compound & symmetry & system & method & cell volume per atom [Å3/atom] & observed \\
\hline
HfZrTiN3 & Imm2 & -0.8% uniaxial strain along [100] & DFT-PBEsol & 10.9 & - \\
LaYAl2O6 & #44 & biaxial ε_∥ = +1%, (001) plane & MACE-MPA-0 (machine-learned potential) & 11.0 & - \\
magnesium silicon nitride & #187 & - & DFT (LDA) & 12.6 & - \\
Zr4C3N & #166 & - & PBE+rVV10L & 12.8 & - \\
CoCu2 & I4/mmm & - & SevenNet-0 (machine-learned potential) & 11.5 & - \\
L12 CrPt3 & #221 & - & SevenNet-0 (machine-learned potential) & 15.1 & volume = 14.52 Å³/atom (diffraction) \\
BaSrZr2O6 & #38 & uniaxial strain ε = +0.75% along [010] & DFT-PBEsol & 14.5 & - \\
In4GaAl2P7 & #160 & uniaxial strain ε = -3% along [0001] & GFN1-xTB (tight binding) & 23.9 & - \\
C15 YFe2 & - & biaxial ε_∥ = -3%, (111) plane & CHGNet 0.3.0 (machine-learned potential) & 15.6 & - \\
Ni4GeSi3 & #146 & - & DFT-PBE & 12.0 & - \\
Hf2Ti3N5 & #139 & - & DFT-r2SCAN & 10.4 & - \\
potassium lutetium sulfide & #166 & at 0.5 GPa & DFT-PBEsol & 23.8 & KLuS2 (R-3m) at ambient pressure: volume = 24.61 Å³/atom (301 K, diffraction) \\